DFT results

Within DFT (PBEsol), B19 IrW is found to have a density of states within about 0.2 eV of the Fermi level of 0.607 states/eV per atom, a mean Fermi velocity of 5.903 10⁵ m/s, a shear modulus (Hill average) of 205.5 GPa, a Young's modulus (Hill average) of 518.7 GPa, a Poisson's ratio (Hill average) of 0.262 and a longitudinal speed of sound in a polycrystal of 5.481 km/s.
Ni5Ti (Cmmm, No. 65) (-0.75% equibiaxial strain in (001)) was studied in r2SCAN+rVV10, where its density of states within about 0.2 eV of the Fermi level equals 0.995 states/eV per atom, its energy relative to the unstrained cell equals 0.995 meV/atom and its mean in-plane stress, positive in tension equals -2.022 GPa.
Bi2SSeTe (Pm, No. 6) was studied in PET-OMat-S+D3(BJ) (machine-learned potential), where its formation energy equals -0.37 eV/atom.
CdGeN2 (R-3m) was studied in optPBE-vdW, where its density of states within about 0.2 eV of the Fermi level equals 0.184 states/eV per atom, its mean Fermi velocity equals 2.438 10⁵ m/s, its elastic constant C11 equals 85.67 GPa, its elastic constant C12 equals 43.49 GPa, its elastic constant C13 equals 56.27 GPa and its elastic constant C33 equals 212.4 GPa.
GeGaPSe (P3m1, No. 156) was studied in HSE06+D3(BJ), where its calculated band gap equals 0.84 eV.
Within r2SCAN meta-GGA, Sn2TiWSe8 (C2/m, No. 12) is found to have a volume of 25.7 Å³/atom.
CoCa3O (Pm-3m, No. 221) was studied in DFT-LDA (remark: doubtful), where its net magnetic moment equals 0.14 μB/atom.
Experiment gives ZnPtF6 (R-3) a volume of 12.37 Å³/atom (diffraction). Within SevenNet-0 (machine-learned potential), ZnPtF6 (P-31c) is found to have a volume of 12.9 Å³/atom.
Within optPBE-vdW, EuAu (Cmcm) (remark: doubtful: the average over energy may be far from the value at the Fermi level itself, and can even change the other way) is found to have a density of states within about 0.2 eV of the Fermi level of 1.827 states/eV per atom.
Within optB88-vdW, ZnAg4Sr (P-6m2, No. 187) (+1% equibiaxial strain in (0001)) is found to have a volume of 22.1 Å³/atom.
Within MACE-MPA-0 (machine-learned potential), TiScP2 (R-3m, No. 166) is found to have a volume of 16.7 Å³/atom.
PbCdSe2 (P4/mmm) was studied in optB88-vdW, where its density of states within about 0.2 eV of the Fermi level equals 0.529 states/eV per atom.
WNbZr2S8 (Imm2, No. 44) was studied in HSE06+D3(BJ), where its calculated band gap equals 0.00 eV.
As measured, C6I6 (P21/c) has a volume of 25.07 Å³/atom (100 K, diffraction). Within r2SCAN+D3(BJ)-ATM, C6I6 (P21/c) is found to have a volume of 25.7 Å³/atom.
Within r2SCAN meta-GGA, Zr4VN5 (R-3m) is found to have a formation energy of -1.79 eV/atom.
In the lab, unstrained CaMoO4 (I41/a) shows a volume of 12.99 Å³/atom (298 K, diffraction). Within BEEF-vdW, scheelite-type CaMoO4 (I41/a) (+0.8% biaxial strain in the (100) plane) is found to have a volume of 13.9 Å³/atom.
When unstrained SnV3 (P63/mmc) is measured, the volume is 15.99 Å³/atom (diffraction). D019 SnV3 (-0.5% equibiaxial strain in (0001)) was studied in r2SCAN meta-GGA, where its volume equals 15.3 Å³/atom.
Within DFT-LDA, Ni5Co3 (I-4m2, No. 119) (remark: doubtful: it includes the strain energy of another functional's geometry) is found to have a formation energy of 0.01 eV/atom.
Within r2SCAN meta-GGA, LaY3Ge2Mo2O16 (C2) (-1.5% biaxial strain in the (010) plane) is found to have an energy relative to the unstrained cell of 5.708 meV/atom and a mean in-plane stress, positive in tension of -4.762 GPa.
As measured, unstrained MgTe (β, wurtzite, P63mc) has a band gap of 3.49 eV (direct). wurtzite magnesium telluride (+1.8% shear, axes [1-100] and [11-20]) was studied in HSE06 hybrid DFT, where its calculated smallest direct gap equals 3.273 eV, its hole mass (harmonic mean over directions) equals 0.468 m_e, its energy relative to the unstrained cell equals 0.436 meV/atom and its shear stress equals 0.233 GPa.
famatinite-type Cu3AsSe4 (+1% equibiaxial strain in (110)) was studied in MACE-MPA-0 (machine-learned potential), where its energy relative to the unstrained cell equals 1.047 meV/atom and its mean in-plane stress, positive in tension equals 0.750 GPa.
Ga2MgTe4 (I422, No. 97) was studied in r2SCAN+D3(BJ) (remark: doubtful: it includes the strain energy of another functional's geometry), where its formation energy equals -0.41 eV/atom.
Y2As (P4/nmm, No. 129) was studied in HSE06 hybrid DFT, where its formation energy equals -1.08 eV/atom.
BaZnBiSb (I4/mmm) was studied in PET-OMat-S (machine-learned potential), where its lowest optical phonon at the zone centre (negative if imaginary) equals -66.70 cm⁻¹.